ScPb2SbO6 (P4/mmm, no. 123), at 2 GPa by GGA-PBE → atomic volume 14 Å3/atom
Cs2SeBr6 (Fm-3m), +2.4% uniaxial strain along [111] by MACE-MPA-0+D3(BJ) (machine-learned potential) → atomic volume 36 Å3/atom
CdZn3S2Te2 (P-4m2, no. 115), (001) plane strained biaxially by +1.6%, remaining dimensions unchanged by DFT-LDA (remark: doubtful) → mh* (harmonic average over directions) 0.221 m0
HgMgSe2 (P3m1, no. 156), P3m1 ordering, 38% unlike pairs by GGA-PBEsol → atomic volume 28 Å3/atom
Hf2SSe3 (P3m1, no. 156) by rev-vdW-DF2 → lowest optical phonon frequency at Γ (imaginary shown as negative) 30.65 cm⁻¹
grattarolaite (Fe3PO7), +1.2% (0001) biaxial strain by GGA-PBE (remark: not the ground state; doubtful) → mh* (harmonic average over directions) 2.471 m0
WPCl, two-dimensional (2D) nanosheet by GGA-PBE (remark: doubtful) → CBM depth below vacuum 5.5 eV
Ti2W2Cu (Cm, no. 8), uniaxial [010] strain of +2%, laterally clamped by GGA-PBEsol → average DOS within approximately ±0.2 eV of the Fermi level 1.029 states/eV per atom, strain energy per atom 4.433 meV per atom, stress along the uniaxial loading direction (positive for tension) 4.927 GPa
Al3P2As (I-4m2, no. 119) by r²SCAN → calculated direct band gap 2.218 eV
Ga3TeSeS, sheet by GGA-PBE (remark: doubtful) → mh* (harmonic average over directions) 5.333 m0
delta-NbN by GGA-PBE → ΔEf -1.0 eV atom⁻¹ [experimental value: NbN (phase not stated): formation enthalpy -235.1 kJ/mol (298 K)]
Sn4S5Se3 (P3m1, no. 156) by PET-MAD-S 1.6+D3(BJ) (machine-learned potential) → Hill shear modulus 21.61 GPa, isotropic Young's modulus in the Voigt–Reuss–Hill (VRH) scheme 54.51 GPa, elastic stiffness constant C11 119.0 GPa, elastic stiffness constant C12 42.56 GPa, elastic stiffness constant C13 12.63 GPa, elastic stiffness constant C33 36.88 GPa
Ge5SiP6 (Cm, no. 8), uniaxial [100] strain of +2.4%, laterally clamped by PBE+D3(BJ) (remark: doubtful: the gap is so narrow that the bands may be inverted) → average electron effective mass 0.29 m0
AlCNi3 (Pm-3m, no. 221), keeping the MgCNi3 lattice by TPSS → magnetization M 0.0 μ_B/atom
BaPb3 (R-3m, no. 166) by DFT-LDA → calculated band gap 0.0 eV [experimental value: band gap 0 eV (a metal, no gap)]
PbSiC2 (I-42d, no. 122) by HSE06@PBE → calculated band gap 2.2 eV